When ordered Ta<sub>0.5</sub>Nb<sub>0.5</sub>N (P-6m2) (-1.2% biaxial strain parallel to (0001)) is calculated with DFT-PBE, the N(E) within ~0.2 eV of E<sub>F</sub> is 0.065 states/eV per atom, the strain energy is 7.771 meV/atom and the direction-averaged in-plane stress σ<sub>ip</sub> (positive for tension) is -9.389 GPa.
When AlBNP (P-6m2) is calculated with rVV10 (remark: doubtful: it relaxed to a cell whose proportions differ from the given one's by over 8%; without LO-TO splitting), the highest-frequency Γ mode without LO–TO splitting is 1003 cm-1.
We ran DFT-PBE on a freestanding sheet of CdMnCl<sub>4</sub> (strained +3.6% along both in-plane axes) and found that its max. atomic spin moment m<sub>s</sub> is 4.486 Bohr magnetons.
We ran WC on ordered In<sub>0.5</sub>Al<sub>0.5</sub>Sb (R3m) and found that its total-energy difference E − E_Cm is -94.25 meV/atom.
When thortveitite-type yttrium pyrosilicate (-2% biaxial strain parallel to (100)) is calculated with SevenNet-l3i5 (machine-learned potential), the average volume per atom is 13 Å³/atom. In the lab, unstrained Y2Si2O7 (C2/m) shows a volume of 12.91 Å³/atom (100 K, diffraction).
When YSc2AlN4 (I4/mmm) is calculated with DFT-PBEsol (remark: without LO-TO splitting), the highest-frequency Γ mode without LO–TO splitting is 539 cm-1.
We ran LDA+U on BiRuO<sub>3</sub> (R3m) and found that its calculated band gap is 0.0 eV.
When Sb4S4BrI3 (Pm) (+0.5% uniaxial strain along [001]) is calculated with PBE+D3, the hole conductivity effective mass (directional harmonic mean) is 1.004 mₑ.
We ran PET-OMAD-S (machine-learned potential) on Pt2Ru2GeSi3 (Pm) (+1.5% biaxial strain in the (001) plane) and found that its strain energy is 6.412 meV/atom and its direction-averaged in-plane stress σ<sub>ip</sub> (positive for tension) is 4.614 GPa.
We ran DFT (LDA) on Pt<sub>3</sub>Pd<sub>4</sub>NiSi<sub>8</sub> (Pm) (+1.5% [100] uniaxial strain) and found that its length of lattice vector a is 5.575 angstrom, its unit cell dimension b is 3.459 angstrom, its lattice parameter c is 11.82 angstrom, its theoretical density is 9.430 g cm⁻³, its mean distance to the closest neighbouring atom is 2.392 angstrom and its d<sub>min</sub>(Pt–first shell) is 2.366 angstrom.
When CrMoN<sub>2</sub> (P6<sub>3</sub>/mmc) is calculated with MACE-MPA-0 (machine-learned potential), the G<sub>Hill</sub> is 192.6 GPa, the aggregate Young's modulus Y (VRH) is 496.9 GPa, the elastic constant C<sub>11</sub> is 587.7 GPa, the elastic constant C<sub>12</sub> is 237.4 GPa, the elastic constant C<sub>13</sub> is 285.5 GPa and the elastic constant C<sub>33</sub> is 810.7 GPa.
When tetragonal PTO (P4mm) (-0.8% [110] uniaxial strain) is calculated with DFT-PBEsol, the average volume per atom is 13 Å³/atom. Experiment gives unstrained PbTiO3 (P4mm) a volume of 12.68 Å³/atom (298 K, diffraction).